Q: What does DFT (LDA) give for Br1 Li1 O2 (P4_2/ncm, tetragonal) (-1.2% biaxial strain in the (001) plane) (remark: doubtful: it relaxed to a cell whose proportions differ from the given one's by over 8%)?
A: The atomic volume is 12.2 A^3/atom.

Q: What does HSE06+D3(BJ) give for ordered SnTaTe0.25Se0.75 (I4mm, tetragonal) (+2% biaxial strain in the (001) plane)?
A: The atomic volume is 22.1 A^3/atom.

Task: estimate the DFT-PBEsol result for Al1 Cu3 Ru1 (I4mm, tetragonal).
Answer: atomic volume 12.2 A^3/atom

In the lab, unstrained LuTaO4 (P2/c) shows a volume of 11.92 Å³/atom (diffraction).
Task: estimate the PET-OMat-S (machine-learned potential) result for fergusonite LuTaO4 (C2/c, monoclinic) (+1% biaxial strain in the (100) plane).
Answer: atomic volume 12.1 A^3/atom